Simulation summary

- CoRh2S4 (C2/m): r2SCAN+rVV10 E_f -0.6 eV per atom
- HfSiAs (P4/nmm), (001) surface, slab: large: RPBE DFT-RPBE adsorption energy E_ads of O 0.26 eV, ΔE_OH* (RPBE) 0.33 eV, ΔE(*O) − ΔE(*OH) (GGA-RPBE) -0.07 eV
- AlBa₂NbO₆ (No. 166), fluorine interstitial defect (Fᵢ): the study of a defect (r2SCAN, against HSE06's band edges) E_f(defect) at EF = (EV + EC)/2 for the most favorable chemical potentials 3.45 eV, fluorine interstitial defect formation energy relative to the pure element, with the Fermi level at midgap -0.47 eV
- CsFeIrSc₄Te₂ (No. 123): r2SCAN E_f -0.9 eV per atom
- Br₆GdK₃ (No. 14): an estimate of Ce³⁺'s light (PBEsol ΔSCF and a learned potential's force constants, scaled to measurement) estimated Ce³⁺ 5d→4f emission energy 3.51 eV
- inverse perovskite Ba₃OSi: r2SCAN+rVV10 mean sound velocity (Debye average) 2.40 km s⁻¹, maximum sound velocity over all directions 3.89 km s⁻¹, minimum acoustic velocity v_min over all propagation directions 2.00 km s⁻¹, polycrystalline specific acoustic impedance ρv_L 19.2 MRayl, minimum lattice thermal conductivity at room temperature (Cahill model) 0.45 W/(m·K)
- Ca₂IrMgO₆ (No. 14): r2SCAN maximum magnetic moment on an individual atom 1.14 μB, μ0M 0.00 T, energy by which FM order is favored over the best competing order -53 meV per magnetic atom
- dolomite-type B₂CaO₆Sn: a hybrid's calculation of manganese's light (HSE06 ΔSCF on r2SCAN+U's structure, scaled to measurement) Mn²⁺ photoluminescence (PL) energy 2.34 eV
- NaScPd2 (Fm-3m): r2SCAN calculated Eg 0.0 eV
- K₄Mg₂OSe₃ (No. 8): r2SCAN E_f -1.6 eV per atom
- alpha-Al₂S₄Zn: G0W0@r2SCAN (with r2SCAN's spin-orbit coupling added) calculated smallest direct gap from G0W0 with spin-orbit coupling 4.01 eV, calculated difference between the direct and fundamental band gaps (G0W0+SOC) 0.00 eV
- HfIr(112) (No. 63): r2SCAN (remark: perhaps lowered by a distortion) specific surface energy 2.1 J m-2
- VTc2Sb (Fm-3m): r2SCAN+rVV10 average volume per atom 15 A^3/atom
- Hf₅NaSi₇Te₇Ti₂ (No. 15): r2SCAN average volume per atom 24 A^3/atom
- CaCuF4 (I4/mcm): HSE06 calculated lowest direct bandgap 5.67 eV
- Cl₅Cu₂Ru (No. 8): revTPSS (remark: the magnetic order is undecided) magnetic moment per atom 0.1 μB per atom